Calculated properties

Compound	Symmetry	System	Functional	Remark	Result	measured
RbNa$_2$CuSe$_2$	I4mm	-	HSE06 hybrid DFT	-	photon energy at which the absorption coefficient reaches 10 μm⁻¹ 4.109 eV; reflectivity at 589 nm 10.87 %; n at 589 nm 1.984; Im(ñ) at 589 nm 0.000; n at 193 nm 1.516; Im(ñ) at 193 nm 1.297	-
In$_2$GaAlSb$_4$	P$\bar{4}$m2	-	r2SCAN meta-GGA	without LO-TO splitting	highest phonon wavenumber at q = 0 (without LO–TO splitting) 315 cm^-1	-
Mg$_3$Au$_2$Zn	P4/mmm	-	DFT (PBEsol)	-	ħω_p (directional average) 7.650 eV; unscreened plasma energy in the basal plane 8.020 eV; Drude plasma energy ħω_p along the c axis 6.850 eV; directionally averaged resistivity–mean free path product 10.23 10⁻¹⁶ Ω m²; resistivity–mean free path product in the basal plane 9.547 10⁻¹⁶ Ω m²; (ρλ)_c 11.93 10⁻¹⁶ Ω m²	-
Au$_2$Ga$_2$P$_2$SbAs	P2	-	DFT-LDA	-	N(E) within ~0.2 eV of E$_F$ 0.315 states/eV per atom	-
ZrTiS$_4$	P$\bar{3}$m1	biaxial ε$_∥$ = -0.75%, (0001) plane	DFT-LDA	-	energy relative to the unstrained structure 1.542 meV atom⁻¹; mean in-plane stress σ$_∥$ (positive = tensile) -1.363 GPa	-
CuAgCdSnSSe$_3$	P1	-	r²SCAN50	-	calculated E$_{gap}$ 3.43 eV	-
barium hydride chloride (BaHCl)	P4/nmm	-	r2SCAN meta-GGA	-	ω$_{max}$(Γ) of the simulation cell 894.8 cm^-1	-
Li5PS	P4/mmm	-	SOGGA	-	wavenumber of the lowest-lying optical phonon at the Brillouin zone centre (negative if imaginary) 171.3 cm^-1; ⟨ε$_∞$⟩ 5.938; zero-frequency electronic refractive index (directional average) 2.437; birefringence Δn (n$_e$ − n$_o$) -0.008	-
TaNb$_2$N	Cmmm	-	DFT (PBEsol)	-	cell volume per atom 14.6 Å³/atom	-
K$_2$InF$_5$	P4/mmm	-	HSE06 hybrid DFT	doubtful: the cell is unstable against strain in DFT	elastic stiffness constant C$_{11}$ 31.48 GPa; elastic stiffness constant C$_{12}$ 3.96 GPa; elastic stiffness constant C$_{13}$ 6.59 GPa; elastic stiffness constant C$_{33}$ 109.4 GPa; elastic stiffness constant C$_{44}$ -5.86 GPa	-
Mg2V2O7	P-1	-	DFT (PBEsol)	-	cell volume per atom 12.1 Å³/atom	volume 12.13 Å³/atom (diffraction)
TaMn$_4$Ru	F$\bar{4}$3m	biaxial ε$_∥$ = +2%, (111) plane	r2SCAN meta-GGA	without LO-TO splitting	highest phonon wavenumber at q = 0 (without LO–TO splitting) 268 cm^-1	-
Ti$_3$ZnO	P6$_3$/mmc	-	DFT (PBEsol)	-	elastic stiffness constant C$_{33}$ 249.8 GPa; elastic stiffness constant C$_{44}$ 35.89 GPa; isotropic Poisson ratio (VRH) 0.334; isotropic aggregate V$_P$ 6.293 km s⁻¹; transverse elastic wave velocity in the polycrystal 3.146 km s⁻¹; Debye temperature from elastic wave velocities 443.5 K	-
Zr$_2$Ti$_2$CN	Cmmm	-	HSE06 hybrid DFT	-	N(E) within ~0.4 eV of E$_F$ 0.415 states/eV per atom; ω$_{max}$(Γ) of the simulation cell 661.5 cm^-1; formation energy referenced to the Cmmm phases of Zr$_4$CN and Ti$_4$CN 8.722 meV atom⁻¹	-
La$_3$YAs$_4$	Cmmm	-	MACE-MPA-0 (machine-learned potential)	-	cell volume per atom 28.5 Å³/atom	-
GaAl$_2$BP$_4$	Pm	-	DFT (PBEsol)	-	cell volume per atom 17.9 Å³/atom	-